Computed values

According to PBE, Ta2Nb3N5 (space group Amm2, no. 38) has an average volume per atom of 10.9 Å³/atom.
In experiments on unstrained PtSe2 (P-3m1), the volume is 20.18 Å³/atom (diffraction). According to LDA, 1T-PtSe2 (-2.4% [1-100] uniaxial strain) has an average volume per atom of 20.0 Å³/atom.
According to PBEsol, Mn2FeCo (space group P4/mmm, no. 123) (+1% [001] uniaxial strain) has an average volume per atom of 10.9 Å³/atom.
According to r²SCAN, NbWCr2N2 (space group P4/nmm, no. 129) ((100) plane strained biaxially by -1.5%) has an average volume per atom of 10.6 Å³/atom.
According to PET-OMat-S (machine-learned potential), Hf3CN2 (space group Immm, no. 71) has an average volume per atom of 12.0 Å³/atom.
Experimentally, CuRh2O4 (I41/amd) has a volume of 10.76 Å³/atom (295 K, diffraction). At the LDA level, CuRh2O4 (space group Fd-3m, no. 227) (remark: doubtful) shows an average volume per atom of 10.5 Å³/atom.
According to PBEsol, HfZr2Ti2N5 (space group R-3m, no. 166) (-2% [0001] uniaxial strain) has an average volume per atom of 10.6 Å³/atom.
According to revPBE, Pb2GeSi (space group R3m, no. 160) has an average volume per atom of 33.4 Å³/atom.
Measurements on Pr5Ni6In11 (Cmmm) find a volume of 21.25 Å³/atom (diffraction). According to PBE, Pr5Ni6In11 (space group Cmmm) has an average volume per atom of 21.9 Å³/atom.
As measured, VN (Fm-3m) has a volume of 8.77 Å³/atom (diffraction). At the PBE level, rock-salt VN (space group Fm-3m) shows an average volume per atom of 8.7 Å³/atom.
At the r²SCAN level, TiMoS3 (space group P21/m, no. 11) ((001) plane strained biaxially by -0.75%) shows an average volume per atom of 16.8 Å³/atom.
At the PBE level, Na2Sr6BiSbO12 (space group R-3, no. 148) shows an average volume per atom of 15.4 Å³/atom.
At the PBE+D3(BJ) level, MoSSe (space group P-3m1, no. 164) shows an average volume per atom of 18.5 Å³/atom.
According to PET-OMat-S (machine-learned potential), KLaTi2O6 (space group I-42m, no. 121) (+1% [001] uniaxial strain) has an average volume per atom of 12.2 Å³/atom.
In the lab, unstrained BaZrO3 (Pm-3m) shows a volume of 14.73 Å³/atom (diffraction). At the RPBE level, cubic perovskite BaZrO3 ((001) plane strained biaxially by -1.5%) shows an average volume per atom of 15.1 Å³/atom.
At the PBE level, MnZnTiO4 (space group Imma, no. 74) (-0.75% [001] uniaxial strain) shows an average volume per atom of 11.3 Å³/atom.
At the SevenNet-0+D3(BJ) (machine-learned potential) level, MgHg3O4 (space group Pm, no. 6) shows an average volume per atom of 16.3 Å³/atom.
In the lab, SnO2 (P42/mnm) shows a volume of 11.92 Å³/atom (diffraction). According to PBE, tetragonal rutile SnO2 has an average volume per atom of 12.6 Å³/atom.
At the SevenNet-0 (machine-learned potential) level, Fe5Pt3Ni2 (space group P4/mmm, no. 123) ((100) plane strained biaxially by -3%) shows an average volume per atom of 12.6 Å³/atom.
At the PET-OMAD-S+D3(BJ) (machine-learned potential) level, CaSn2ZnO4 (space group I4mm, no. 107) ((001) plane strained biaxially by +2%) shows an average volume per atom of 16.6 Å³/atom.
According to GFN1-xTB (tight binding), SnSiGe2 (space group P-4m2, no. 115) (-2% [100] uniaxial strain) has an average volume per atom of 25.1 Å³/atom.
In experiments on unstrained ScSb (Fm-3m), the volume is 25.14 Å³/atom (diffraction). According to revPBE, rock-salt ScSb (+2% [001] uniaxial strain) has an average volume per atom of 26.3 Å³/atom.
At the PET-MAD-S 1.6 (machine-learned potential) level, In4PAs2Sb (space group R3m, no. 160) shows an average volume per atom of 29.2 Å³/atom.
According to MACE-MPA-0 (machine-learned potential), In2AlP2Sb (space group Imm2, no. 44) has an average volume per atom of 27.3 Å³/atom.